First-principles data

Formula, Symmetry, System, lab value, Theory, Volume [Å³/atom]
RbNi4In6 intermetallic, P-6m2, -, -, SevenNet-l3i5 (machine-learned potential), 20.2
MnFe4Ni11 intermetallic, Cm, "(010) biaxial strain, ε = +1.2%", -, MEAM (force field), 11.4
silver mercury indium selenide AgHg2InSe4, Cm, -, -, r²SCAN, 28.9
Mg2VP2O9, I4cm, -, -, PBE+U, 13.3
AlScO3, Pnma, -, "volume 9.30 Å³/atom (293 K, diffraction)", GGA-PBEsol, 10.4
KCu2PBr, I4mm, external pressure of 2 GPa, -, LAK, 21.5
FePt2Ni intermetallic, P4/mmm, -, -, PET-OMat-S (machine-learned potential), 13.7
thortveitite-type cadmium pyroarsenate, -, "(001) biaxial strain, ε = +1.5%", "unstrained Cd2As2O7 (C2/m): volume 13.55 Å³/atom (293 K, diffraction)", GGA-PBE, 14.7